Calculated properties

| Crystal | Symmetry | Case | experiment | Functional | Remark | Result |
|---|---|---|---|---|---|---|
| Sn3AsTe2(110) slab | No. 139 | 12.1-Å-thick slab | - | r²SCAN | doubtful | DOS within ~0.2 eV of EF 0.414 states/eV per atom |
| CaSiO3 | Cmcm | - | - | HSE | - | me* 0.67 m_0 |
| U2RhC2 | I4/mmm | (001) surface, 12.3 Å film | - | PBEsol+SOC | - | E_vac − EF 3.2 eV |
| V5Cu(010) slab | No. 65 | 12.0-Å-thick slab | - | GGA-PBEsol | - | DOS within ~0.2 eV of EF 1.543 states/eV per atom |
| Mg2Ni3Si | R-3m | neutral Si-on-Ni antisite, 24-atom cell, from the pure elements | - | PET-OMat-S (machine-learned potential) | - | E_f 0.4 eV |
| Ti5CrRh4(110) slab | No. 123 | 4.2-Å-thick slab | - | HSE12 | doubtful | DOS within ~0.2 eV of EF 0.676 states/eV per atom |
| SrCuMnSe3 | Cmcm | (110) surface, 3.7 Å film | - | HSE | doubtful: it includes the strain energy of another functional's geometry | E_surf 0.3 J/m² |
| chalcopyrite magnesium silicon phosphide | - | point defect Cl_P, sublattice concentration 1/32 | undoped MgSiP2 (chalcopyrite, I-42d): band gap 2.34 eV (UV-vis-NIR transmittance) | HISS | - | calculated widest band gap in the vicinity of the Fermi level 1.395 eV |
| NbW5Mo4 | P4/mmm | (110) surface, 8.9 Å film | - | r²SCAN | - | E_surf 3.2 J/m² |
| Ta2W2S3Se5 | No. 156 | point defect Se_S (q = 0) (site 2 of 3), 36-site supercell, all Δμ = 0 relative to the elemental phases | - | PET-OMat-S (machine-learned potential) | doubtful: it includes the strain energy of another functional's geometry | E_f 0.4 eV |
| BSe | P-3m1 | sheet, 2 layers | - | HSE06+D3 | - | me* 0.34 m_0 |
| Sr2Ag2NiO2Se2 | I4/mmm | - | - | HISS | - | net spin moment 0.2 μB/atom |